PET-MAD-S 1.6 (machine-learned potential) run on Fr2Na3Br5 (C2/m) finished: atomic volume = 36.2 Å3/atom
DFT-PBEsol run on FrAgF5 (C2/m) (remark: without LO-TO splitting) finished: maximum zone-center phonon frequency (no LO-TO splitting) = 595 cm-1
r2SCAN+D3(BJ)-ATM run on Na2In2Se3Te (C2) finished: frequency of the lowest Γ-point optical mode (negative values denote imaginary frequencies) = 45.77 cm-1, direction-averaged optical dielectric constant = 5.133, orientationally averaged refractive index in the long-wavelength limit = 2.266
SCAN0 run on ordered Mg0.4Cd0.6S (R-3m) finished: theoretical direct band gap = 3.414 eV
DFT-HSE06 run on TiCo2Pt (P4/mmm) (remark: doubtful: it includes the strain energy of another functional's geometry) finished: formation energy from the elements = -0.63 eV atom⁻¹
DFT-HSE06 run on Zr2BiSb (R3m) finished: mean density of states in a window of roughly ±0.2 eV centred on EF = 0.189 states/eV per atom, mean magnitude of the group velocity on the Fermi surface = 3.134 10⁵ m/s
OFR2 run on magnesium tetraphosphide (P21/c) (remark: doubtful: it includes the strain energy of another functional's geometry) finished: formation energy from the elements = -0.35 eV atom⁻¹
PET-MAD-S 1.6 (machine-learned potential) run on cesium hexafluoroiodate(V) (R-3) (remark: without LO-TO splitting) finished: maximum zone-center phonon frequency (no LO-TO splitting) = 569 cm-1
DFT (LDA) run on BSi2As (I-42d) (remark: doubtful: it includes the strain energy of another functional's geometry) finished: formation energy from the elements = -0.06 eV atom⁻¹
DFT-PBEsol run on Mg2Zn2S3Se (Pm), +1.6% axial strain along [010] at fixed cross-section finished: frequency of the lowest Γ-point optical mode (negative values denote imaginary frequencies) = 64.37 cm-1, direction-averaged optical dielectric constant = 5.261, orientationally averaged refractive index in the long-wavelength limit = 2.294
r2SCAN+D3(BJ) run on Nb3SeS8 (C2/m) finished: formation energy from the elements = -0.84 eV atom⁻¹
DFT-r2SCAN run on CsRbBi2F8 (C2) finished: frequency of the lowest Γ-point optical mode (negative values denote imaginary frequencies) = -53.53 cm-1, direction-averaged optical dielectric constant = 2.612, orientationally averaged refractive index in the long-wavelength limit = 1.616
DFT-r2SCAN run on MnPbO3 (R-3) finished: maximum atom-resolved spin moment = 2.593 Bohr magnetons
DFT-PBEsol run on RbClF2 (C2/m) finished: D_calc = 2.663 g cm⁻³, mean distance to the closest neighbouring atom = 2.101 Å, b = 4.562 Å, lattice angle β of the conventional cell = 103.8 deg, average distance from the Rb site to its 6 nearest neighbors = 2.831 Å
N12 run on NbNi6Cd (P4/mmm) finished: formation energy from the elements = -0.17 eV atom⁻¹
DFT-r2SCAN run on MgAg2Al2 (C2/m), +1.2% isotropic strain within the (001) plane (remark: without LO-TO splitting) finished: maximum zone-center phonon frequency (no LO-TO splitting) = 326 cm-1
DFT-r2SCAN run on silver indium diselenide (R-3m), -0.75% isotropic strain within the (11-20) plane finished: atomic volume = 22.4 Å3/atom [experiment: unstrained AgInSe2 (I-42d): volume = 27.00 Å³/atom (diffraction)]
DFT-HSE06 run on RuPdSi (F-43m) (remark: doubtful: it includes the strain energy of another functional's geometry) finished: formation energy from the elements = -0.53 eV atom⁻¹
DD-r2SCANH run on CdI2-type SiS2 (P-3m1) finished: theoretical direct band gap = 3.167 eV
N12 run on TiSiC2 (P3m1), pressure: 12 GPa finished: atomic volume = 10.4 Å3/atom
DFT-PBEsol run on HfZrGe2O8 (I-4m2), +1.5% biaxial strain in the (100) plane finished: E(ε) − E(0) = 7.518 meV atom⁻¹, average in-plane stress (tensile positive) = 6.686 GPa
DFT-HSE06 run on Mg2Cd2Se3S (Imm2) finished: atomic volume = 21.1 Å3/atom
DFT-r2SCAN run on In2AlN3 (P3m1), -3% isotropic strain within the (0001) plane finished: E(ε) − E(0) = 26.38 meV atom⁻¹, average in-plane stress (tensile positive) = -10.41 GPa
vdW-DF-cx run on CS14 (R-3m), pressure: 1.5 GPa (remark: without LO-TO splitting) finished: maximum zone-center phonon frequency (no LO-TO splitting) = 1504 cm-1
DFT-r2SCAN run on BaSr2Pb3S6 (C2/m), constrained to the BaCa2Pb3S6 lattice (remark: without LO-TO splitting) finished: maximum zone-center phonon frequency (no LO-TO splitting) = 259 cm-1
GAM run on TiMoGe4 (C2/m) finished: mean density of states in a window of roughly ±0.2 eV centred on EF = 0.323 states/eV per atom
PBEsol+DMFT run on NiCoS2 (P-4m2) finished: max. long-lived d moment (PM state) = 0.522 Bohr magnetons, maximum instantaneous local moment of a d shell = 1.616 Bohr magnetons, quasiparticle mass renormalization = 1.531
DFT-HSE06 run on Mg2Hg3Se3Te2 (R3m), (0001) plane strained biaxially by +3%, remaining dimensions unchanged finished: E(ε) − E(0) = 16.66 meV atom⁻¹, average in-plane stress (tensile positive) = 2.710 GPa
vdW-DF-cx run on RaSnF6 (R-3) finished: formation energy from the elements = -3.14 eV atom⁻¹
PBEsol+D3(BJ) run on K2HgTe2 (I4/mmm) finished: theoretical electronic band gap = 1.29 eV
DFT-r2SCAN run on Pd3Ag2AuO6 (P2/m) finished: formation energy from the elements = -0.39 eV atom⁻¹
PET-OMat-S (machine-learned potential) run on Al2In2PAsSb2 (Fmm2), under uniaxial strain of -2% in the [100] direction finished: frequency of the lowest Γ-point optical mode (negative values denote imaginary frequencies) = 54.80 cm-1